DFT results

formula & space group & experimental value & theory & V/N [A^3/atom] \\
\hline
Pb$_{6}$SeS$_{5}$ & P$\bar{6}$2m & - & r²SCAN0 & 27.1 \\
CsAg3Se2 & C2/m & volume = 26.02 Å³/atom (diffraction) & PET-OMat-S (machine-learned potential) & 27.2 \\
Li2GeSO2 & Cc & - & DFT (PBEsol) & 13.0 \\
RuCo$_{2}$NiRh$_{2}$Al$_{6}$ & Pmm2 & - & HISS & 12.1 \\
potassium aurate(III) & Cmcm & KAuO2 (Pmmm): volume = 15.75 Å³/atom (diffraction) & DFT (PBEsol) & 19.2 \\
Ba2Mg2AsPH2 & P31m & - & r2SCAN meta-GGA & 21.9 \\
Pb6S5Te & P2/m & - & r²SCAN+rVV10 & 27.5 \\
Cs$_{2}$AgBi intermetallic & Cmcm & - & DFT (PBEsol) & 42.1 \\
Cu3Al3SiSe8 & P-4 & - & r2SCAN meta-GGA & 22.3 \\
GeC$_{7}$ & Cm & - & r2SCAN meta-GGA & 7.2 \\
Sr$_{3}$LaAg$_{2}$Zn$_{2}$ intermetallic & Cm & - & PET-MAD-S 1.6 (machine-learned potential) & 30.0 \\
Ta$_{3}$Nb$_{2}$Te$_{4}$ (tantalum niobium telluride) & Cm & - & HSE06 hybrid DFT & 21.4 \\